r2SCAN gives Fe4CoAs4 (space group I4/m) a largest site-resolved magnetic moment of 2.75 Bohr magnetons, a μ0M of 0.97 T, an abs((N_↑ − N_↓)/(N_↑ + N_↓)) at EF of 8 % and an E(lowest non-FM order) − E(FM) of 30 meV per magnetic atom.
r2SCAN gives Co2Ni (space group Pnma) a largest site-resolved magnetic moment of 2.01 Bohr magnetons, a μ0M of 1.60 T, an abs((N_↑ − N_↓)/(N_↑ + N_↓)) at EF of 68 % and an E(lowest non-FM order) − E(FM) of 161 meV per magnetic atom.
r2SCAN+U predicts that ZnNi12O6(OH)10F4 (space group Cm) (remark: the magnetic order is undecided) has a largest site-resolved magnetic moment of 1.75 Bohr magnetons, a μ0M of 0.13 T and an E(lowest non-FM order) − E(FM) of -52 meV per magnetic atom.
r2SCAN predicts that Mn2ZnC (space group P63/mmc) (remark: the magnetic order is undecided) has a largest site-resolved magnetic moment of 2.55 Bohr magnetons, a μ0M of 0.00 T, an abs((N_↑ − N_↓)/(N_↑ + N_↓)) at EF of 0.00 % and an E(lowest non-FM order) − E(FM) of -3 meV per magnetic atom.
r2SCAN predicts that Tc₄CoIr₃ (space group #38) has a largest site-resolved magnetic moment of 1.28 Bohr magnetons, a μ0M of 0.00 T, an abs((N_↑ − N_↓)/(N_↑ + N_↓)) at EF of 0.00 % and an E(lowest non-FM order) − E(FM) of -37 meV per magnetic atom.
r2SCAN predicts that Co₂RhPt (space group #123) has a largest site-resolved magnetic moment of 2.22 Bohr magnetons, a μ0M of 1.22 T, an abs((N_↑ − N_↓)/(N_↑ + N_↓)) at EF of 54 % and an E(lowest non-FM order) − E(FM) of 80 meV per magnetic atom.
r2SCAN gives Ti₄GaGe (space group #187) (remark: the magnetic order is undecided) a largest site-resolved magnetic moment of 0.29 Bohr magnetons, a μ0M of 0.10 T and an abs((N_↑ − N_↓)/(N_↑ + N_↓)) at EF of 36 %.
r2SCAN gives CuSeO₄ (space group #2) a largest site-resolved magnetic moment of 0.69 Bohr magnetons, a μ0M of 0.00 T and an E(lowest non-FM order) − E(FM) of -3 meV per magnetic atom. Measurements on CuSeO4 (Pnma) find an ordered moment of 0.9 μB (for Cu, give or take 0.1, at 7.2 K, by neutron diffraction, on a powder).
r2SCAN gives KMg₂V₄Si₈O₂₄ (space group #12) a largest site-resolved magnetic moment of 1.61 Bohr magnetons, a μ0M of 0.00 T, an abs((N_↑ − N_↓)/(N_↑ + N_↓)) at EF of 0.00 % and an E(lowest non-FM order) − E(FM) of -6 meV per magnetic atom.
r2SCAN predicts that Ru₇Nb₉O₃₂ (space group #42) has a largest site-resolved magnetic moment of 0.53 Bohr magnetons, a μ0M of 0.11 T, an abs((N_↑ − N_↓)/(N_↑ + N_↓)) at EF of 100 % and an E(lowest non-FM order) − E(FM) of 5 meV per magnetic atom.
r2SCAN predicts that Sc₂TiFe₅Co (space group #164) has a largest site-resolved magnetic moment of 2.62 Bohr magnetons, a μ0M of 0.92 T and an abs((N_↑ − N_↓)/(N_↑ + N_↓)) at EF of 25 %.
r2SCAN gives Tl₂Co₅O₁₀ (space group #2) a largest site-resolved magnetic moment of 0.68 Bohr magnetons, a μ0M of 0.00 T and an E(lowest non-FM order) − E(FM) of -20 meV per magnetic atom.
r2SCAN gives ThCr2Si2-type SmCo₂P₂ (remark: 4f moments left out; the magnetic order is undecided) a largest site-resolved magnetic moment of 0.88 Bohr magnetons, a μ0M of 0.27 T, an abs((N_↑ − N_↓)/(N_↑ + N_↓)) at EF of 1 % and an E(lowest non-FM order) − E(FM) of 0.0 meV per magnetic atom.
r2SCAN predicts that Co21Ga2B6 (space group Fm-3m) has a largest site-resolved magnetic moment of 2.09 Bohr magnetons, a μ0M of 1.08 T, an abs((N_↑ − N_↓)/(N_↑ + N_↓)) at EF of 59 % and an E(lowest non-FM order) − E(FM) of 26 meV per magnetic atom.
r2SCAN gives TlNb₁₂WO₃₃ (space group #47) (remark: the magnetic order is undecided) a largest site-resolved magnetic moment of 0.35 Bohr magnetons, a μ0M of 0.02 T, an abs((N_↑ − N_↓)/(N_↑ + N_↓)) at EF of 100 % and an E(lowest non-FM order) − E(FM) of 0.0 meV per magnetic atom.
OFR2 gives B2 HfCo (space group Pm-3m) (remark: the magnetic order is undecided) a largest site-resolved magnetic moment of 1.22 Bohr magnetons, a μ0M of 0.36 T and an abs((N_↑ − N_↓)/(N_↑ + N_↓)) at EF of 64 %.